DFT results

At the PET-OMAD-S (machine-learned potential) level, CaC2 [I4/mmm] (+1.6% biaxial strain in the (100) plane) shows an atomic volume of 15.8 Å³ per atom. Experimentally, unstrained CaC2 (P-1) has a volume of 16.32 Å³/atom (diffraction).

According to DFT-PBEsol, rocksalt SrSe [Fm-3m] (-3% biaxial strain in the (001) plane) has an atomic volume of 28.3 Å³ per atom. When unstrained SrSe (Fm-3m) is measured, the volume is 30.23 Å³/atom (diffraction).

At the DFT-PBEsol level, InAl2N3 [P3m1] shows an atomic volume of 12.0 Å³ per atom.

According to PET-MAD-S 1.6 (machine-learned potential), YSi2 [P6/mmm] has an atomic volume of 19.2 Å³ per atom. Experimentally, YSi2 (P6/mmm) has a volume of 17.53 Å³/atom (diffraction).

According to DFT-PBE, ZrW2 [Fd-3m] has an atomic volume of 18.7 Å³ per atom. Experimentally, it has a volume of 18.51 Å³/atom (diffraction).

According to DFT-PBEsol, 2H-ZnSe (at 2 GPa) has an atomic volume of 21.8 Å³ per atom. In the lab, ZnSe (P63mc) at ambient pressure shows a volume of 22.39 Å³/atom (diffraction).

According to DFT-PBEsol, wurtzite ZnO [P6_3mc] (at 4 GPa) has an atomic volume of 11.6 Å³ per atom. In experiments on ZnO (P63mc) at ambient pressure, the volume is 11.90 Å³/atom (293 K, diffraction).

At the PET-OMat-S (machine-learned potential) level, Zr3NbN4 [Pm-3m] shows an atomic volume of 11.8 Å³ per atom.

At the Stillinger-Weber (force field) level, zincblende ZnS (-1.5% uniaxial strain along [001]) shows an atomic volume of 19.7 Å³ per atom. Experimentally, unstrained ZnS (F-43m) has a volume of 20.51 Å³/atom (diffraction).

According to optB88-vdW, GaBP2 [P-4m2] (-0.5% biaxial strain in the (001) plane) has an atomic volume of 15.8 Å³ per atom.

According to DFT-PBEsol, Li3Sb [Fm-3m] (-1.6% uniaxial strain along [110]) has an atomic volume of 16.9 Å³ per atom. Measurements on unstrained Li3Sb (Fm-3m) find a volume of 17.75 Å³/atom (diffraction).

At the DFT (LDA) level, Zn2TeSe [P-4m2] shows an atomic volume of 24.2 Å³ per atom.

According to DFT-PBEsol, F2Pb [Fm-3m] has an atomic volume of 17.1 Å³ per atom. Experimentally, F2Pb (Fm-3m) has a volume of 17.46 Å³/atom (diffraction).

According to DFT-r2SCAN, B1 MgSe (at 1.5 GPa) has an atomic volume of 20.0 Å³ per atom.

At the PW91 level, MgAu2 [Fd-3m] shows an atomic volume of 19.9 Å³ per atom.

According to PET-OMAD-S (machine-learned potential), Cu3Au-type Pt3Sn has an atomic volume of 16.0 Å³ per atom. Experiment gives Pt3Sn (Pm-3m) a volume of 16.00 Å³/atom (diffraction).